{"compound": "YCu", "space_group": "Pm-3m", "method": "DFT-PBE", "volume per atom [Å³/atom]": 21.0}
{"compound": "ordered In0.5Ga0.5P0.75Sb0.25", "space_group": "Amm2", "method": "DFT (LDA)", "volume per atom [Å³/atom]": 24.5}
{"compound": "ordered Si0.25Ge0.75O2", "space_group": "Pmm2", "method": "rigid-ion Morse (force field)", "volume per atom [Å³/atom]": 9.1}
{"compound": "LaYAl2O6", "space_group": "P4/mmm", "method": "DFT-PBEsol", "volume per atom [Å³/atom]": 10.4}
{"compound": "tetrataenite (NiFe)", "method": "DFT (LDA)", "volume per atom [Å³/atom]": 10.3, "observed": "volume = 11.49 Å³/atom (diffraction)"}
{"compound": "LaBi2FeO6", "space_group": "R3", "method": "PET-OMat-S (machine-learned potential)", "volume per atom [Å³/atom]": 15.4}
{"compound": "Ta4Ru2C3N3", "space_group": "P-62m", "system": "+1.5% (10-10) biaxial strain", "method": "DFT-PBE", "volume per atom [Å³/atom]": 11.0}
{"compound": "Rb2Zn3GeAs4", "space_group": "C222", "system": "-1% (001) biaxial strain", "method": "DFT-PBEsol", "volume per atom [Å³/atom]": 23.8}